Within DFT-r2SCAN, AgC5N6H3 in P21/c (-1.2% uniaxial strain along [001]) is found to have a length of lattice vector b of 12.66 Å, a c lattice constant of 14.33 Å, a mass density of 2.623 g/cm3, an average nearest-neighbor distance of 1.294 Å, a minimum first-shell distance around H of 1.082 Å and a largest H–ligand distance in the first coordination shell of 1.085 Å. Measurements on AgC5N6H3 (P21/c) find a = 3.546, b = 12.373, c = 14.679 Å (single crystal, single-crystal X-ray diffraction, on the paper's own axes). NbReS3Se in P3m1 was studied in rVV10, where its magnetic moment equals 0.12 μB per atom. Ag6Pd2SbSn3 in Pmm2 was studied in vdW-DF-cx, where its calculated band-gap energy equals 0.00 eV. Within DFT-PBEsol, AgAlCo in P3m1 is found to have a near-Fermi-level density of states (DOS, window half-width ≈ 0.2 eV) of 0.693 states/eV per atom, a spin polarization near the Fermi level of -46.11 %, a G_Hill of 46.43 GPa, a polycrystalline Young's modulus (Hill) of 124.4 GPa, an elastic modulus C11 of 199.3 GPa and an elastic modulus C12 of 111.0 GPa. Within HSE06+D3, C2H4N2S2 in P21/c (remark: doubtful) is found to have a hole conductivity effective mass (directional harmonic mean) of 1.766 m0. Within DFT-PBEsol, LiRhSiZr in F-43m is found to have an average electron effective mass of 0.45 m0. Co4FeTa in F-43m was studied in PET-OMat-S (machine-learned potential), where its lowest ω_opt(Γ) (< 0 if imaginary) equals 60.73 cm-1. Fe4Ga2Ni in R-3m (biaxial ε∥ = +1.5%, (0001) plane) was studied in optB88-vdW, where its magnetic moment equals 1.19 μB per atom. Cd2PdY3 in P4/mmm was studied in DFT-PBEsol, where its near-Fermi-level density of states (DOS, window half-width ≈ 0.2 eV) equals 0.782 states/eV per atom. CrV2CN2 in Fmmm (-0.5% biaxial strain in the (001) plane) was studied in MACE-MPA-0 (machine-learned potential), where its volume per atom equals 8.5 A^3/atom. B2O6PbZr in R-3 was studied in MACE-MPA-0 (machine-learned potential), where its elastic modulus C44 equals 34.49 GPa, its Poisson's ratio (Voigt–Reuss–Hill average) equals 0.316, its aggregate compressional wave velocity VP equals 5.440 km/s, its polycrystalline transverse sound velocity equals 2.824 km/s and its Debye temperature from elastic constants equals 401.8 K. Within GLLB-SC, 1T-hafnium diselenide in P-3m1 (-1.5% uniaxial deformation along [0001]) is found to have a hole conductivity effective mass (directional harmonic mean) of 0.293 m0.